DFT results

At the DFT-PBE level, HfTi4C2N3 (space group Imm2) (+1% biaxial strain in the (001) plane) shows a maximum distance from Ti to its first-shell neighbors of 2.250 Å and a (001) out-of-plane strain of -0.521 %.

According to DFT-PBE, TiMoRu6 (space group P-6m2) (+1.6% biaxial strain in the (11-20) plane) has a mean atomic volume of 14.5 Å³/atom.

According to SCAN, monoclinic HZO (space group Pc) (-1.6% biaxial strain in the (001) plane) (remark: doubtful) has an electron effective mass of 1.69 mₑ.

According to EAM (force field), trigonal Co5 Pd2 Pt1 (space group P3m1) has a bulk modulus B0 of 201 GPa.

At the DFT-PBE level, B3 titanium monocarbide shows a mean atomic volume of 13.3 Å³/atom. When TiC (Fm-3m) is measured, the volume is 10.13 Å³/atom (diffraction).

At the DFT-r2SCAN level, orthorhombic Ge1 Ni2 Si1 (space group Pmc2₁) (+3% biaxial strain in the (001) plane) shows a DOS within ~0.2 eV of EF of 0.333 states/eV per atom, an E_strained − E_unstrained of 16.96 meV/atom and a mean biaxial stress (tension positive) of 6.602 GPa.

At the DFT-PBE level, trigonal Bi1 Br1 Mn2 (space group P3m1) shows an electron effective mass of 0.36 mₑ.

At the DFT (LDA) level, rhombohedral zirconium monochloride (space group R3̄m) shows a density of states at the Fermi level of 0.332 states/eV per atom and a mean Fermi speed of 2.271 10⁵ m/s.

According to DFT-PBE, rhombohedral C3 Hf2 W2 (space group R3̄m) (+0.5% uniaxial strain along [0001]) has a mean atomic volume of 12.8 Å³/atom.

According to DFT-PBEsol, Ga5P2As3 (space group R3m) (-4.5% biaxial strain in the (0001) plane) has a hole effective mass (harmonic mean over directions) of 0.159 mₑ, an E_strained − E_unstrained of 53.40 meV/atom and a mean biaxial stress (tension positive) of -9.258 GPa.

At the PW91 level, Pd3Cu3Sn2 (space group R-3m) shows a DOS within ~0.2 eV of EF of 0.337 states/eV per atom.

According to HSE06@PBE, cubic double perovskite Sr₂ZnMoO₆ (-3% biaxial strain in the (110) plane, other dimensions held) has a computed E_gap of 3.94 eV. Experiment gives unstrained Sr2ZnMoO6 (I4/m) a band gap of 2.7 eV (powder, diffuse reflectance).

According to DFT-PBEsol, HgZn3Se2Te2 (space group Pmm2) (+1.5% uniaxial strain along [100]) has a maximum distance from Zn to its first-shell neighbors of 2.617 Å and an average transverse strain of -0.472 %.

According to DFT-PBE, rhombohedral Au1 C2 N2 Rb1 (space group R3̄) (-1.6% biaxial strain in the (0001) plane) has an E_strained − E_unstrained of 0.581 meV/atom and a mean biaxial stress (tension positive) of -0.141 GPa.

According to PET-OMat-S (machine-learned potential), trigonal N4 Nb1 Ti1 V2 (space group P3m1) (-4.5% biaxial strain in the (0001) plane, other dimensions held) has an E_strained − E_unstrained of 95.21 meV/atom and a mean biaxial stress (tension positive) of -34.29 GPa.

At the optB86b-vdW level, tetragonal Cs1 Rb1 (space group P4/mmm) (-3.6% biaxial strain in the (001) plane, other dimensions held) shows a DOS within ~0.2 eV of EF of 0.984 states/eV per atom, a mean Fermi speed of 4.392 10⁵ m/s, an E_strained − E_unstrained of 5.061 meV/atom and a mean biaxial stress (tension positive) of -0.234 GPa.

According to DFT (LDA), orthorhombic Si1 Sn1 (space group Imm2) (-1.2% biaxial strain in the (001) plane) has a mean atomic volume of 25.4 Å³/atom.

At the DFT-PBE level, monoclinic Ga1 N3 Sc2 (space group C2/m) (-1% uniaxial strain along [100]) shows a computed E_gap of 0.89 eV.

At the DFT-PBEsol level, monoclinic Ga1 N6 Sc5 (space group C2/m) shows a mean Ga-site bond distance (CN = 6) of 2.197 Å.

According to DFT-r2SCAN, W2GeSi3 (space group Pm) (+3% uniaxial strain along [001], other dimensions held) has a DOS within ~0.4 eV of EF of 0.132 states/eV per atom, an E_strained − E_unstrained of 17.16 meV/atom and an axial stress under uniaxial loading (tensile positive) of 12.77 GPa.

At the DFT (LDA) level, tetragonal Ag1 In1 Ti2 (space group P4mm) shows a mean atomic volume of 17.0 Å³/atom.

At the DFT-PBE level, cubic Au1 Ga3 (space group Fm3̄m) shows a DOS within ~0.2 eV of EF of 0.346 states/eV per atom and a mean Fermi speed of 11.00 10⁵ m/s.

At the PET-MAD-S 1.6 (machine-learned potential) level, LiInSe2 (space group P3m1) shows a bulk modulus B0 of 31 GPa.

According to r2SCAN+rVV10, orthorhombic O9 Pb3 Ti2 Zr1 (space group Cmm2) (remark: doubtful: it includes the strain energy of another functional's geometry) has a heat of formation of -2.64 eV/atom.

According to DFT-PBEsol, orthorhombic B4 Cr1 Mo2 Ti1 (space group Amm2) has a magnetization M of 0.00 μB/atom.

According to DFT-PBE, tetragonal Ba2 Bi1 O6 Ta1 (space group P4/mmm) (at 16 GPa) has a dilatation ΔV/V of -10.26 %.

According to HSE03, a freestanding sheet of scandium(III) chloride (on the lattice of FeCl3) has a computed E_gap of 4.92 eV.

According to MS2, a freestanding sheet of Ge1 Sb2 Se4 (+0.75% biaxial strain in its plane) (remark: doubtful) has a valence band maximum below the vacuum level of 4.95 eV.

According to rev-vdW-DF2, orthorhombic copper gallium oxide (space group Cmc2₁) (+1% biaxial strain in the (001) plane) has a lattice parameter a of 3.233 Å, a lattice constant b of 5.917 Å, a cell parameter along the c axis of 9.864 Å, a density of 5.817 g/cm3, a mean nearest-neighbour distance of 1.892 Å and a min. Ga–1NN distance of 1.840 Å. Experimentally, unstrained CuGaO2 (R-3m) has a density of 6.034 g/cm³ (X-ray).

At the MACE-MPA-0 (machine-learned potential) level, MgY2Te4 (space group P-6m2) (+2% biaxial strain in the (0001) plane, other dimensions held) (remark: without LO-TO splitting) shows a highest-frequency Γ mode without LO–TO splitting of 256 cm^-1.

According to DFT-PBEsol, orthorhombic Cu1 F4 Sc1 (space group Cmmm) (at 1 GPa) has a mean atomic volume of 13.1 Å³/atom.

At the MACE-MPA-0 (machine-learned potential) level, trigonal lithium calcium silicate (space group P3₁21) shows a lowest optical-branch frequency at the BZ center (negative for an imaginary mode) of 97.83 cm^-1.